Calculated properties

Task: estimate the GGA-PBEsol result for CuV4Zn [No. 123].
Answer: mean atomic volume 12.7 Å³/atom

Q: What does MACE-MPA-0 (machine-learned potential) give for MgO2Sr [No. 123]?
A: The mean atomic volume is 14.4 Å³/atom.

Q: What does r²SCAN give for GeLu2MgO6 [No. 146] (+2.4% (0001) biaxial strain)?
A: The mean atomic volume is 11.4 Å³/atom.

Task: estimate the DFT-LDA result for In3GaS3Se3 [R3] (-1% biaxial strain in the (0001) plane).
Answer: mean atomic volume 22.0 Å³/atom

Task: estimate the BEEF-vdW result for Co8Al3C [P422].
Answer: mean atomic volume 11.5 Å³/atom

Task: estimate the r²SCAN+SOC result for C4HfMo2Si [No. 156].
Answer: mean atomic volume 12.9 Å³/atom

Q: What does HSE give for AlZr2 [No. 140]?
A: The mean atomic volume is 21.0 Å³/atom.

Q: What does r²SCAN give for KRbSeTe [No. 156]?
A: The mean atomic volume is 41.4 Å³/atom.

When unstrained Ba2GeSe4 (P21/m) is measured, the volume is 30.72 Å³/atom (diffraction).
Task: estimate the r²SCAN result for Ba2GeSe4 [Ama2] (-1.6% biaxial strain in the (001) plane).
Answer: mean atomic volume 32.3 Å³/atom

Task: estimate the r²SCAN result for As2Ge2ScZr [No. 99].
Answer: mean atomic volume 19.1 Å³/atom

As measured, unstrained CoPtF6 (R-3) has a volume of 12.46 Å³/atom (diffraction).
Task: estimate the GGA-PBEsol result for CoPtF6 [R-3] (+1.6% biaxial strain in the (10-10) plane).
Answer: mean atomic volume 12.6 Å³/atom

Task: estimate the BEEF-vdW result for Al2AsGaIn2Sb4 [No. 44].
Answer: mean atomic volume 31.8 Å³/atom